crystal & symmetry & case & experiment & theory & remark & result \\
\hline
double perovskite Sr$_{2}$AlTaO$_{6}$ & - & (110)-plane biaxial strain: +1% & - & r2SCANh & - & theoretical bandgap energy 4.93 eV \\
CsK$_{4}$CuO$_{2}$Se & No. 123 & +0.75% uniaxial strain parallel to [001] & - & r2SCAN & - & mean lateral strain ε$_{lat}$ -0.193 % \\
Ca$_{3}$W$_{2}$N$_{6}$ & No. 139 & (001)-plane biaxial strain: -2.4% & - & PBEsol & without LO-TO splitting & highest phonon wavenumber at q = 0 (without LO–TO splitting) 903 cm-1 \\
wurtzite ZnSe & - & (10$\bar{1}$0) plane strained biaxially by -4.5%, remaining dimensions unchanged & unstrained ZnSe (phase not stated): refractive index 2.39 (single crystal, at 10600 nm, cubic); unstrained ZnSe (zincblende, F-43m): electronic permittivity 6.1 & PBEsol+D3(BJ) & - & minimum optical phonon frequency ω$_{min}$ at the Γ point (imaginary modes negative) 30.42 cm-1; direction-averaged optical dielectric constant 7.135; long-wavelength refractive index n$_{∞}$ averaged over polarisation directions 2.671 \\
CaHfNi$_{2}$ & No. 123 & - & - & r2SCAN & - & bulk resistivity × MFP, basal plane 10.95 10⁻¹⁶ Ω m²; ρλ along the c-axis 14.78 10⁻¹⁶ Ω m² \\
La$_{2}$Au$_{3}$Cu & No. 25 & - & - & optB86b-vdW & - & density of states within about 0.2 eV of the Fermi energy 0.717 states/eV per atom \\
AgCuAl$_{2}$S$_{4}$ & No. 121 & - & - & PBEsol & without LO-TO splitting & highest phonon wavenumber at q = 0 (without LO–TO splitting) 445 cm-1 \\
PtAu3 & P4/mmm & - & - & r2SCAN & - & C$_{13}$ 171.8 GPa; C$_{33}$ 194.1 GPa; C$_{44}$ 42.41 GPa; Poisson's ratio from the Hill-averaged bulk and shear moduli 0.433; speed of sound (longitudinal, polycrystalline) 3.316 km/s; transverse elastic wave velocity in the polycrystal 1.142 km/s \\
HfCuNiAl & No. 186 & - & - & r2SCAN & - & density ρ 9.333 g cm⁻³; mean distance to the closest neighbouring atom 2.512 Å; unit-cell parameter a 4.123 Å; c-axis lattice parameter 7.921 Å; ⟨d⟩ from the Cu site to its 11 NNs 2.649 Å \\
Ta3VRh4 & I4/mmm & - & - & r2SCAN & - & density of states within about 0.4 eV of the Fermi energy 0.855 states/eV per atom; maximum phonon frequency at Γ (simulation cell) 233.0 cm-1; formation energy referenced to the P4/mmm phases of VRh and TaRh 10.19 meV/atom \\
LiBeP & No. 129 & +1.5% uniaxial strain parallel to [001] & unstrained LiBeP (P4/nmm): volume 13.15 Å³/atom (diffraction) & PET-OMAD-S (machine-learned potential) & - & mean atomic volume 12.9 Å³ per atom \\
CaRh$_{2}$GaSi & No. 107 & at a pressure of 15 GPa & - & LAK & - & mean atomic volume 16.2 Å³ per atom \\